Computed values

According to HSE06, Al2CF2 (space group P-3m1, trigonal) has a calculated min. direct gap of 2.162 eV.
At the ωB97X level, AgAuAl2O4 (space group P-6m2) (+2% uniaxial strain along [0001]) shows a calculated min. direct gap of 7.060 eV.
According to HSE06, CuTlS (space group P4/nmm, tetragonal) (in the TlCuSe lattice) has a calculated min. direct gap of 1.315 eV.
According to HSE06+D3, In2Se2BrI (space group Cm) (on the lattice of In2Te2BrI) has a calculated min. direct gap of 2.410 eV.
At the HSE12s level, BiAuCaBa (space group F-43m, cubic) shows a calculated min. direct gap of 0.935 eV.
According to r²SCAN, ordered In0.5Al0.5BAs2 (space group Pmm2, orthorhombic) (in the InAlB2P4 lattice) has a calculated min. direct gap of 0.398 eV.
According to DD-RSH-CAM, LiTiRhGe (space group F-43m) has a calculated min. direct gap of 2.102 eV.
At the GGA-PBEsol level, ordered Mg0.5Zn0.5O (space group Cmmm, orthorhombic) (at 1.5 GPa) shows a calculated min. direct gap of 1.983 eV. Experimentally, Mg0.5Zn0.5O (alloy, P63mc) has a band gap of 4.5 eV (film).
At the r²SCAN level, ordered Mg0.5Zn0.5SnSb2 (space group I-4, tetragonal) (at 4.5 GPa) shows a calculated min. direct gap of 0.725 eV.
According to LDA, ScRbGeBr3Cl3 (space group P1, triclinic) has a calculated min. direct gap of 2.841 eV.
According to HSE06, In2As2STe5 (space group R3m) (on the lattice of Bi2As2STe5) has a calculated min. direct gap of 0.883 eV.
At the HISS+SOC level, ordered In0.5Ga2.5BP4 (space group R3m, rhombohedral) (in the InGa5B2As8 lattice) shows a calculated min. direct gap of 1.040 eV.
According to vdW-DF-C09, In2Al2P3Sb (space group Pmm2) (on the lattice of In2Al2P3As) has a calculated min. direct gap of 0.516 eV.
At the GGA-PBEsol level, potassium hexafluorotantalate (KTaF6) (space group Fm-3m, cubic) (in the TlTaF6 lattice) shows a calculated min. direct gap of 6.488 eV.
At the B3LYP level, hexagonal chromium disilicide shows a calculated min. direct gap of 1.920 eV. Experimentally, it has a smallest direct gap of 0.67 eV (optical absorption).
At the DSH level, RhLaF6 (space group R-3, rhombohedral) shows a calculated min. direct gap of 8.537 eV.